Simulation summary

When CsYZnSe3 (Cmcm) is calculated with vdW-DF3-opt2, the average volume per atom is 29.4 Å^3/atom. When CsYZnSe3 (Cmcm) is measured, the volume is 29.82 Å³/atom (153 K, diffraction).

When Ca2Mg3Au (R-3m, no. 166) is calculated with DFT-PBEsol, the average volume per atom is 24.5 Å^3/atom.

When H5NF2 (Imm2, no. 44) is calculated with HSE06+D3, the average volume per atom is 8.5 Å^3/atom. When H5NF2 (Pmna) is measured, the volume is 7.87 Å³/atom (diffraction).

When Cd2Mg2SeTe3 (Pmm2, no. 25) is calculated with DFT-PBEsol, the average volume per atom is 32.0 Å^3/atom.

We ran r2SCAN+rVV10 on ScCu3 (P6_3/mmc, no. 194) and found that its average volume per atom is 14.0 Å^3/atom.

We ran r2SCAN-L on ordered ZnS0.5Se0.5 (I-42d, no. 122) and found that its average volume per atom is 21.2 Å^3/atom.

We ran DFT (LDA) on Pb4SSe2Te (P4mm, no. 99) and found that its average volume per atom is 28.0 Å^3/atom.

We ran DFT-HSE06 on ordered Cd0.6Zn0.4Te (R3m, no. 160) (+3% strain applied along the [11-20] axis) and found that its average volume per atom is 33.1 Å^3/atom.

When TlHTe (P-1, no. 2) is calculated with SevenNet-l3i5+D3(BJ) (machine-learned potential), the average volume per atom is 28.8 Å^3/atom.

We ran DFT (LDA) on ordered Zr0.25Ti0.75S2 (R-3m, no. 166) and found that its average volume per atom is 18.8 Å^3/atom.

When Mn (R-3m, no. 166) (at 15 GPa) is calculated with DFT (LDA), the average volume per atom is 9.7 Å^3/atom. When Mn (I-43m) at ambient pressure is measured, the volume is 12.21 Å³/atom (298 K, diffraction).

When InGaY4As6 (Cm, no. 8) is calculated with MACE-MPA-0 (machine-learned potential), the average volume per atom is 29.3 Å^3/atom.